Computed values

| Compound | Space group | Case | Functional | Remark | Result | observed |
|---|---|---|---|---|---|---|
| LaFeGe₃ | I4mm, no. 107 | (001) biaxial strain, ε = -2.25% | r2SCAN+SOC | - | mean atomic volume 18.2 Å3/atom | unstrained LaFeGe3 (I4mm): volume 19.01 Å³/atom (295 K, diffraction) |
| Na₂CdSnCl₆ | R3, no. 146 | - | DFT (PBEsol) | - | electron effective mass 0.74 m₀ | - |
| YAgOS | R-3m, no. 166 | - | DFT (PBEsol) | - | electron effective mass 0.38 m₀ | - |
| Ti₂Cr₂C₃ | C2/m, no. 12 | - | MACE-MPA-0 (machine-learned potential) | - | minimum optical phonon frequency ω_min at the Γ point (imaginary modes negative) 179.3 cm⁻¹ | - |
| Pb₄Bi₂O | I4/mmm, no. 139 | - | vdW-DF-cx | - | K0 50 GPa | - |
| CaAu2GeS4 | I222 | - | DD-r2SCANH | - | computed minimum direct energy gap 2.832 eV | - |
| Rh₂PdZn₃ | P4/mmm, no. 123 | - | MACE-MPA-0 (machine-learned potential) | - | minimum optical phonon frequency ω_min at the Γ point (imaginary modes negative) 97.02 cm⁻¹ | - |
| CdZrZn | P4/nmm, no. 129 | - | AM05 | - | DOS within ~0.4 eV of EF 0.536 states/eV per atom | - |
| Ta₂Nb₃C₂N₃ | P-6m2, no. 187 | - | DFT (PBEsol) | - | heat of formation -0.91 eV/atom | - |
| La₃BiS₃ | C2/m, no. 12 | - | r2SCAN+D3(BJ)-ATM | - | mean atomic volume 33.8 Å3/atom | - |
| TiAg | Pmma, no. 51 | - | HISS | - | magnetization M 0.85 μ_B/atom | - |
| Na2GaAlO4 | I-4 | - | r2SCAN meta-GGA | - | mean atomic volume 12.5 Å3/atom | - |
| CsAlSeS | Ama2, no. 40 | - | rev-vdW-DF2 | - | computed band-gap energy 2.68 eV | - |
| ZnGa₂O₄ (zinc gallium oxide) | Cmcm, no. 63 | - | r2SCAN+D3(BJ)-ATM | - | electron effective mass 0.23 m₀ | - |
| CoPt₃Ni₄ | P4/mmm, no. 123 | - | WC | - | computed band-gap energy 0.00 eV | - |
| Ba₂MgInZn₂Ga₄ | C222, no. 21 | (001) biaxial strain, ε = -1.5% | r2SCAN meta-GGA | - | first-shell Ba bond distance (max.) 3.606 Å; εzz (z normal to the (001) plane) 1.022 % | - |
| TiAu₄Zn₃ | P4/mmm, no. 123 | - | optB86b-vdW | - | mean atomic volume 16.1 Å3/atom | - |
| cubic antiperovskite Ca3GeO | Pm-3m | +1.5% uniaxial strain along [001] | DFT (PBEsol) | without LO-TO splitting | top zone-centre optical mode 349 cm⁻¹ | - |
| VO₂ (vanadium(IV) oxide) | Fm-3m, no. 225 | - | LDA+U | without LO-TO splitting | top zone-centre optical mode 550 cm⁻¹ | VO2 (low-temperature phase, P21/c): highest zone-centre phonon 710 cm⁻¹ (infrared-active, E perpendicular to a_m, infrared spectroscopy) |
| Al₄N₃P | P-43m, no. 215 | (001) biaxial strain, ε = +1.5% | DFT (PBEsol) | - | elastic strain energy 3.501 meV/atom; average of the two in-plane principal stresses (tension taken as positive) 3.034 GPa | - |
| MoPt | Amm2, no. 38 | - | r2SCAN meta-GGA | without LO-TO splitting | top zone-centre optical mode 224 cm⁻¹ | - |
| Hf₃CuZn₂ | P4/mmm, no. 123 | - | r2SCAN meta-GGA | without LO-TO splitting | top zone-centre optical mode 174 cm⁻¹ | - |
| MgBeSe₂ | I-42d, no. 122 | - | r2SCAN meta-GGA | - | computed band-gap energy 3.26 eV | - |
| BaSr2Ca2O5 | C2/m | - | HSE06 hybrid DFT | - | computed band-gap energy 4.47 eV | - |
| SrHfNiAs₂ | I-4m2, no. 119 | - | vdW-DF-cx | - | mean atomic volume 21.1 Å3/atom | - |
| RbKO₂ | C2/c, no. 15 | uniaxially strained by +2.25% along [001] | HSE06 hybrid DFT | without LO-TO splitting | top zone-centre optical mode 887 cm⁻¹ | - |
| InGaTe₃ | P2₁/m, no. 11 | - | HSE06+D3(BJ) | - | heat of formation -0.26 eV/atom | - |
| CaAg₂GeS₄ | I222, no. 23 | uniaxially strained by -0.75% along [100] | SevenNet-0 (machine-learned potential) | without LO-TO splitting | top zone-centre optical mode 349 cm⁻¹ | - |
| Ba₃Pt₂AuAs₃ | R32, no. 155 | - | DFT-LDA | doubtful: it includes the strain energy of another functional's geometry | BaAuAs–BaPtAs mixing energy (P-6m2 endmembers as reference) -6.624 meV/atom | - |
| MgHfCu₂Ga₂ | P-3m1, no. 164 | - | r2SCAN meta-GGA | - | heat of formation -0.34 eV/atom | - |
| Mn3PtC | P-4m2 | - | r2SCAN meta-GGA | - | DOS within ~0.4 eV of EF 0.413 states/eV per atom; modulus of rigidity (Hill average) 90.72 GPa; E_VRH 225.1 GPa; elastic stiffness coefficient c11 286.8 GPa; elastic stiffness coefficient c12 59.58 GPa; elastic stiffness coefficient c13 73.48 GPa | - |
| IrNiSn₄ | P4/mmm, no. 123 | at the lattice parameters of CoNiSn₄ | r2SCAN meta-GGA | - | DOS within ~0.2 eV of EF 0.252 states/eV per atom; direction-averaged Drude plasma frequency 5.159 eV; Drude plasma frequency for light polarized in the basal plane 5.350 eV; Drude plasma frequency for light polarized along c 4.753 eV; bulk resistivity × MFP, directional mean 17.81 10⁻¹⁶ Ω m²; product of resistivity and electron mean free path in the ab plane 16.34 10⁻¹⁶ Ω m² | - |